LiScNiSn (No. 216)
functional: HSE06
calculated band gap: 0.6 eV

TaMoTeF$_{15}$ (No. 147)
functional: G0W0 with spin-orbit coupling
calculated band gap: 6.7 eV

orthorhombic PdS$_{2}$
functional: HSE06 with spin-orbit coupling
calculated band gap: 0.9 eV
lab value: band gap 0.8 eV (powder, upper end of quoted experimental range 0.7-0.8 eV)

Mg13BeSn13SiP28 (C2)
functional: r2SCANh
calculated band gap: 2.4 eV

Ca$_{3}$ZnGe$_{3}$ (No. 12)
functional: r2SCAN
calculated band gap: 0.0 eV

Zn8Be8Ge16PN31 (P1)
functional: B3LYP
calculated band gap: 3.4 eV

Sr$_{4}$Pt (No. 64)
functional: r2SCAN+rVV10
calculated band gap: 0.0 eV

TiPd$_{3}$ (No. 194)
functional: LDA
calculated band gap: 0.0 eV

GaAl$_{4}$As$_{5}$ (No. 36)
functional: r2SCAN+rVV10
calculated band gap: 1.8 eV

BP (No. 160)
functional: HSE06+D3
calculated band gap: 2.0 eV
lab value: BP (F-43m): band gap 2.0 eV (298 K)

Y$_{7}$Co$_{8}$O$_{24}$ (No. 8)
functional: r2SCAN
calculated band gap: 0.4 eV

InNbO$_{3}$ (No. 148)
functional: DD-r2SCANH with spin-orbit coupling
calculated band gap: 1.4 eV

stannite-type CuZn$_{2}$InSe$_{4}$
functional: HSE06
calculated band gap: 1.4 eV

HgZn3Te4 (P-43m)
functional: HSE06
calculated band gap: 1.6 eV

Si$_{4}$B$_{4}$O$_{7}$N$_{4}$H$_{2}$ (No. 5)
functional: DD-r2SCANH
calculated band gap: 7.7 eV

Zn3Ga6SnGe2As3P9 (Cm)
functional: PBEsol
calculated band gap: 1.1 eV

ZnBeSe2 (Pna21)
functional: HSE06
calculated band gap: 3.6 eV

Na3ScF6 (P21/c)
functional: DD-r2SCANH
calculated band gap: 13.3 eV

BaAu$_{2}$O$_{4}$ (No. 88)
functional: HSE06
calculated band gap: 3.2 eV

WMoS4 (Pm)
functional: HSE06
calculated band gap: 1.4 eV
lab value: WMoS4 (alloy, P63/mmc): band gap 1.4 eV (photoluminescence at ambient conditions)

PbI$_{2}$ (No. 66)
functional: HSE06
calculated band gap: 2.4 eV
lab value: PbI2 (P-3m1): band gap 2.4 eV (approximate)

Ni$_{2}$Si$_{3}$ (No. 194)
functional: r2SCAN
calculated band gap: 0.0 eV

Ge$_{7}$Se$_{12}$Cl$_{4}$ (No. 81)
functional: r2SCAN+rVV10
calculated band gap: 2.1 eV

PbMo$_{6}$O$_{12}$ (No. 87)
functional: HSE06
calculated band gap: 1.5 eV